{"compound": "InGa3N2As2", "space_group": "P3m1", "system": "(11-20)-oriented surface, film thickness 3.6 Å", "method": "DFT (PBEsol)", "remark": "doubtful: the cells may differ in a second way, such as a distortion that only some of them made, so their differences needn't come from the stated change", "surface energy σ [J m⁻²]": 0.04}
{"compound": "Mo2BC", "space_group": "Cmcm", "method": "DFT (PBEsol)", "DOS within ~0.4 eV of E_F [states/eV per atom]": 0.373}
{"compound": "La6AgIn5", "system": "(010) film, about 8 Å thick ({110} on the underlying cubic axes)", "method": "DFT (PBEsol)", "work function φ [eV]": 3.44}
{"compound": "Fe4Ir", "space_group": "I4/m", "method": "hybrid DFT (HSE06)", "remark": "doubtful: it includes the strain energy of another functional's geometry", "formation energy [eV/atom]": -0.15}
{"compound": "MgCd2Hg2S5", "space_group": "I-4m2", "system": "(100)-oriented surface, film thickness 6.2 Å", "method": "r²SCAN+D4", "electron affinity (EA) [eV]": 4.27}
{"compound": "TiIr2In", "space_group": "I4/mmm", "method": "DFT (r2SCAN)", "formation energy [eV/atom]": -0.67}
{"compound": "MgSiO3 post-perovskite", "space_group": "Cmcm", "measured": "MgSiO3 (enstatite, Pbca): band gap = 8.8 eV (300 K, normal-incidence specular reflectance)", "method": "hybrid DFT (HSE06)", "computed width of the largest electronic gap close to E_F [eV]": 7.098, "computed energy gap between occupied and unoccupied states [eV]": 7.098}
{"compound": "MgPd2Ag", "space_group": "P4/mmm", "system": "neutral Ag vacancy, 32-atom cell, from the pure elements", "method": "hybrid DFT (HSE06)", "remark": "doubtful: it includes the strain energy of another functional's geometry", "defect formation energy [eV]": 1.45}
{"compound": "ScZnCrO4", "space_group": "Imma", "system": "Sc_{Zn}^0 center, supercell size: 28 atoms", "method": "TM", "remark": "doubtful: the moment doesn't fit the electron count, so bands are partly filled on this k-mesh", "total spin magnetic moment of the cell [Bohr magnetons]": 5.828, "largest on-site spin moment [Bohr magnetons]": 2.808}
{"compound": "1T-CrTe2", "system": "ultrathin sheet, 3L", "method": "r²SCAN+rVV10", "computed band gap [eV]": 0.00}
{"compound": "W2NiB2", "space_group": "Immm", "system": "Al substituting for B, 1 in 14", "method": "hybrid DFT (HSE06)", "remark": "doubtful: it includes the strain energy of another functional's geometry", "substitution energy [eV]": 2.50}
{"compound": "BeHgS2", "space_group": "Pna2_1", "method": "MACE-MPA-0 (machine-learned potential)", "volume [A^3/atom]": 19.5}
{"compound": "La4CoPd", "space_group": "P2/m", "method": "MACE-MPA-0 (machine-learned potential)", "volume [A^3/atom]": 31.7}
{"compound": "Pd6Cu2B", "space_group": "Fm-3m", "system": "Li_{Pd} center, substitution level 1/24", "method": "DFT-LDA", "remark": "doubtful: it includes the strain energy of another functional's geometry", "substitution energy [eV]": -0.45}
{"compound": "Ca3STe2", "space_group": "P6_3/mmc", "system": "Te_{S}^0 center, 36-atom cell, chemical potentials of the pure elements", "method": "PET-OMAD-S (machine-learned potential)", "defect formation energy [eV]": 0.79}
{"compound": "Pt4Cu3Al3", "space_group": "P3m1", "method": "HLE17", "DOS within ~0.4 eV of E_F [states/eV per atom]": 0.312}
{"compound": "MnP-type PtSi", "system": "Ag_{Si} center, substitution level 1/16", "method": "optPBE-vdW", "substitution energy [eV]": 0.46}
{"compound": "Fe4Co3NiB4", "space_group": "Amm2", "method": "hybrid DFT (HSE06)", "remark": "doubtful: the cells may be in different spin or electronic states, so their differences needn't come from the stated change", "DOS within ~0.4 eV of E_F [states/eV per atom]": 0.267, "spin polarization near the Fermi level [%]": -13.32, "largest on-site spin moment [Bohr magnetons]": 2.916}
{"compound": "HfNb2Mo", "space_group": "F-43m", "system": "Sc_{Hf} center, substitution level 1/8", "method": "hybrid DFT (HSE06)", "remark": "doubtful: it includes the strain energy of another functional's geometry", "substitution energy [eV]": 0.56}
{"compound": "MgSc2In", "space_group": "Pmmm", "system": "(110)-oriented surface, film thickness 10.3 Å", "method": "DFT (PBEsol)", "DOS within ~0.2 eV of E_F [states/eV per atom]": 1.315}
{"compound": "CdZnTe2", "space_group": "Cm", "system": "Hg substituting for Cd (site 3 of 4), 25% Hg", "method": "hybrid DFT (HSE06)", "unit-cell edge length a [Å]": 16.70, "cell parameter along the b axis [Å]": 4.473, "unit-cell parameter c [Å]": 15.54, "average distance from the impurity site to the 4 nearest atoms [Å]": 2.826, "change in average atomic volume [%]": -0.023}
{"compound": "Ag2HgGeSOTe2", "space_group": "P1", "method": "DFT (r2SCAN)", "remark": "doubtful: it relaxed to a cell whose proportions differ from the given one's by over 8%", "shear sound speed (polycrystalline) [km s⁻¹]": 1.321, "Θ_D (elastic) [K]": 152.7}
{"compound": "Ba2AuCu3As4", "space_group": "P-4m2", "system": "Va_{As}^0 center (site 2 of 3), supercell size: 40 atoms", "method": "LDA+SOC", "DOS within ~0.4 eV of E_F [states/eV per atom]": 0.376}
{"compound": "CrPd4", "space_group": "I4/m", "method": "DFT (PBEsol)", "remark": "not the ground state", "magnetic moment [μB per atom]": 0.61}
{"compound": "Cu3SbS4", "space_group": "Pmn2_1", "system": "Ta_{Sb} center, substitution level 1/4", "method": "DFT (r2SCAN)", "DOS within ~0.4 eV of E_F [states/eV per atom]": 0.175}
{"compound": "VIr2Al8", "space_group": "Immm", "system": "(001)-oriented surface, film thickness 5.5 Å", "method": "DFT-LDA", "DOS within ~0.2 eV of E_F [states/eV per atom]": 0.657}
{"compound": "wurtzite-kesterite Ag2ZnSiS4", "system": "Sb_{Si} center, substitution level 1/4", "measured": "undoped Ag2ZnSiS4 (Pc): optical gap = 3.28 eV (at an unstated temperature, by diffuse reflectance spectroscopy)", "method": "DD-RSH-CAM", "remark": "doubtful", "computed width of the largest electronic gap close to E_F [eV]": 1.159}
{"compound": "Hf2Ta2Se2TeS5", "space_group": "Cm", "method": "SevenNet-l3i5 (machine-learned potential)", "remark": "doubtful: it includes the strain energy of another functional's geometry", "formation energy [eV/atom]": -1.12}
{"compound": "In5S7", "space_group": "C2/m", "method": "DFT (PBEsol)", "Θ_D (elastic) [K]": 232.5}
{"compound": "Y5S6", "space_group": "C2/m", "method": "SOGGA", "DOS within ~0.4 eV of E_F [states/eV per atom]": 0.350}
{"compound": "CaAl2Te4", "space_group": "I422", "system": "(100) surface, 16.0 Å film", "method": "hybrid DFT (HSE06)", "average distance from each atom to its closest neighbor [Å]": 2.724, "film thickness (nucleus to nucleus) [Å]": 15.32, "min. internuclear distance [Å]": 2.612}
{"compound": "Sb2Se2Te", "space_group": "R-3m", "system": "As substituting for Sb, 1 in 14", "method": "DD-r²SCANH", "computed width of the largest electronic gap close to E_F [eV]": 0.890, "computed energy gap between occupied and unoccupied states [eV]": 0.890}